Computed values

SevenNet-0 (machine-learned potential) gives monoclinic Pt3NiSi4 [Pm, no. 6] a shear modulus (Hill average) of 34.65 GPa and a Young's modulus (Hill average) of 97.07 GPa.
PET-OMat-S (machine-learned potential) gives trigonal ordered Zn0.75Hg0.25S0.25Te0.75 [P3m1, no. 156] a shear modulus (Hill average) of 17.41 GPa, a Young's modulus (Hill average) of 45.95 GPa, an elastic constant C11 of 61.85 GPa, an elastic constant C12 of 31.83 GPa, an elastic constant C13 of 27.87 GPa and an elastic constant C33 of 85.57 GPa.
SevenNet-l3i5 (machine-learned potential) gives Fe2Pd [P-6m2] a shear modulus (Hill average) of 49.20 GPa, a Young's modulus (Hill average) of 135.0 GPa, an elastic constant C11 of 208.7 GPa, an elastic constant C12 of 119.1 GPa, an elastic constant C13 of 167.5 GPa and an elastic constant C33 of 362.6 GPa.
r2SCAN gives hexagonal Rb2ThF6 [P-62m, no. 189] (lattice parameters set to K2ThF6 values) a shear modulus (Hill average) of 25.58 GPa, a Young's modulus (Hill average) of 69.03 GPa, an elastic constant C11 of 103.8 GPa, an elastic constant C12 of 68.33 GPa and an elastic constant C13 of 47.24 GPa.
PET-OMat-S+D3(BJ) (machine-learned potential) predicts that trigonal ordered MgS0.5Te0.5 [P3m1, no. 156] has a shear modulus (Hill average) of 12.64 GPa, a Young's modulus (Hill average) of 34.66 GPa, an elastic constant C11 of 64.83 GPa, an elastic constant C12 of 39.66 GPa, an elastic constant C13 of 32.59 GPa and an elastic constant C33 of 65.03 GPa.
In the lab, HfSiO4 (I41/amd) shows a Young's modulus of 297 GPa (powder, nanoindentation). PBE gives HfSiO4 [F-43m] a shear modulus (Hill average) of 21.86 GPa, a Young's modulus (Hill average) of 61.38 GPa, an elastic constant C11 of 126.2 GPa, an elastic constant C12 of 97.00 GPa and an elastic constant C44 of 28.61 GPa.
PET-OMAD-S (machine-learned potential) predicts that ZnPbSSe [R3m] has a shear modulus (Hill average) of 19.73 GPa, a Young's modulus (Hill average) of 53.85 GPa, an elastic constant C11 of 86.16 GPa, an elastic constant C12 of 58.10 GPa, an elastic constant C13 of 52.22 GPa and an elastic constant C33 of 100.0 GPa.
MACE-MPA-0 (machine-learned potential) predicts that monoclinic Li3Co2NbO6 [C2/m, no. 12] has a shear modulus (Hill average) of 44.89 GPa, a Young's modulus (Hill average) of 118.2 GPa, a Poisson's ratio (Hill average) of 0.317, a longitudinal speed of sound in a polycrystal of 6.069 km/s, a transverse speed of sound in a polycrystal of 3.143 km/s and an elastic Debye temperature of 486.6 K.
PET-OMAD-S (machine-learned potential) gives rhombohedral Al7P2As5 [R3m, no. 160] a shear modulus (Hill average) of 37.60 GPa, a Young's modulus (Hill average) of 95.99 GPa, an elastic constant C11 of 129.8 GPa, an elastic constant C12 of 46.63 GPa, an elastic constant C13 of 38.21 GPa and an elastic constant C33 of 138.3 GPa.
PET-OMat-S (machine-learned potential) gives trigonal ordered Cd0.5Mg0.5S [P3m1, no. 156] a shear modulus (Hill average) of 18.17 GPa, a Young's modulus (Hill average) of 49.04 GPa, an elastic constant C11 of 79.28 GPa, an elastic constant C12 of 45.16 GPa, an elastic constant C13 of 38.44 GPa and an elastic constant C33 of 85.32 GPa.
SevenNet-0 (machine-learned potential) gives tetragonal Co2PtSi6 [I4/mmm, no. 139] a shear modulus (Hill average) of 12.19 GPa, a Young's modulus (Hill average) of 35.53 GPa, an elastic constant C11 of 165.0 GPa, an elastic constant C12 of 110.5 GPa, an elastic constant C13 of 131.9 GPa and an elastic constant C33 of 169.8 GPa.
PBEsol predicts that MgSnO3 [R32] (on the lattice of CdSnO3) has a shear modulus (Hill average) of 53.62 GPa, a Young's modulus (Hill average) of 131.8 GPa, an elastic constant C11 of 164.3 GPa, an elastic constant C12 of 50.51 GPa and an elastic constant C13 of 28.99 GPa.
MACE-MPA-0 (machine-learned potential) gives monoclinic Y2ZrSiO7 [Cm, no. 8] a shear modulus (Hill average) of 37.58 GPa, a Young's modulus (Hill average) of 100.3 GPa, a Poisson's ratio (Hill average) of 0.335, a longitudinal speed of sound in a polycrystal of 6.080 km/s, a transverse speed of sound in a polycrystal of 3.029 km/s and an elastic Debye temperature of 409.6 K.
PBE gives hexagonal NaHgP [P6_3mc, no. 186] a shear modulus (Hill average) of 13.11 GPa, a Young's modulus (Hill average) of 35.06 GPa, an elastic constant C11 of 98.25 GPa, an elastic constant C12 of 51.75 GPa, an elastic constant C13 of 7.47 GPa and an elastic constant C33 of 42.57 GPa.
r2SCAN gives orthorhombic Cd3BeS2Se2 [Cmm2, no. 35] a shear modulus (Hill average) of 22.39 GPa, a Young's modulus (Hill average) of 59.96 GPa, a Poisson's ratio (Hill average) of 0.339, a longitudinal speed of sound in a polycrystal of 4.300 km/s and a transverse speed of sound in a polycrystal of 2.123 km/s.
PET-OMAD-S+D3(BJ) (machine-learned potential) predicts that monoclinic ordered Sc0.25Ga0.5Al0.25N [Pm, no. 6] has a shear modulus (Hill average) of 78.07 GPa and a Young's modulus (Hill average) of 204.3 GPa.
MACE-MPA-0 (machine-learned potential) gives hexagonal VFeB [P-62m, no. 189] a shear modulus (Hill average) of 131.8 GPa, a Young's modulus (Hill average) of 329.2 GPa, an elastic constant C11 of 415.7 GPa, an elastic constant C12 of 129.1 GPa, an elastic constant C13 of 155.9 GPa and an elastic constant C33 of 277.1 GPa.
LDA gives rhombohedral ordered Sn0.25Si0.75 [R-3m, no. 166] a shear modulus (Hill average) of 46.91 GPa, a Young's modulus (Hill average) of 117.4 GPa, an elastic constant C11 of 149.0 GPa, an elastic constant C12 of 50.53 GPa, an elastic constant C13 of 39.64 GPa and an elastic constant C33 of 150.8 GPa.
LDA predicts that CuPt-ordered In0.5Ga0.5As has a shear modulus (Hill average) of 33.83 GPa, a Young's modulus (Hill average) of 86.64 GPa, an elastic constant C11 of 114.4 GPa, an elastic constant C12 of 43.39 GPa, an elastic constant C13 of 36.62 GPa and an elastic constant C33 of 129.9 GPa.
When Cu (Fm-3m) is measured, the shear modulus is 44 GPa (approximate value), the Young's modulus is 125 GPa (annealed), the C11 is 168 GPa (fcc, single crystal, 298 K), the C12 is 121.4 GPa (cubic, single crystal, 298 K), the C44 is 75.46 GPa (fcc, 300 K, resonant ultrasound spectroscopy) and the Poisson's ratio is 0.35 (298 K). GFN1-xTB (tight binding) predicts that copper (Cu) has a shear modulus (Hill average) of 21.34 GPa, a Young's modulus (Hill average) of 58.27 GPa, an elastic constant C11 of 89.45 GPa, an elastic constant C12 of 63.41 GPa, an elastic constant C44 of 29.71 GPa and a Poisson's ratio (Hill average) of 0.365.
SevenNet-l3i5+D3(BJ) (machine-learned potential) predicts that In2AlN3 [P3m1] has a shear modulus (Hill average) of 58.66 GPa, a Young's modulus (Hill average) of 155.0 GPa, an elastic constant C11 of 243.2 GPa, an elastic constant C12 of 102.2 GPa, an elastic constant C13 of 82.25 GPa and an elastic constant C33 of 279.1 GPa.
SevenNet-l3i5 (machine-learned potential) gives monoclinic ordered Cd0.4Zn0.6Se0.4Te0.6 [Cm, no. 8] a shear modulus (Hill average) of 16.76 GPa, a Young's modulus (Hill average) of 44.62 GPa, a Poisson's ratio (Hill average) of 0.331, a longitudinal speed of sound in a polycrystal of 3.507 km/s, a transverse speed of sound in a polycrystal of 1.762 km/s and an elastic Debye temperature of 190.2 K.
PBE predicts that MgZnAl4O8 [F-43m] has a shear modulus (Hill average) of 99.66 GPa, a Young's modulus (Hill average) of 253.6 GPa, an elastic constant C11 of 266.2 GPa, an elastic constant C12 of 145.2 GPa and an elastic constant C44 of 139.2 GPa.
PBE predicts that cubic Y4PSe3 [Pm-3m, no. 221] (lattice parameters set to Y4PTe3 values) has a shear modulus (Hill average) of 26.08 GPa, a Young's modulus (Hill average) of 63.57 GPa, an elastic constant C11 of 84.97 GPa, an elastic constant C12 of 14.01 GPa and an elastic constant C44 of 21.19 GPa.